DFT results

## Zr2AgCuSi4 [#115], +0.5% [110] uniaxial strain
PET-OMat-S (machine-learned potential) results
average volume per atom: 16.4 Å³ per atom

## Sr2ZrRuO6 [#87]
GGA-PBE results
average volume per atom: 13.3 Å³ per atom

## SrPd2As2 [#139], under 2 GPa pressure
r²SCAN results
average volume per atom: 19.5 Å³ per atom

## SrFeO2 [#123], spin-paired calculation
WC results
average volume per atom: 12.5 Å³ per atom
experiment: SrFeO2 (P4/mmm): volume 13.84 Å³/atom (diffraction)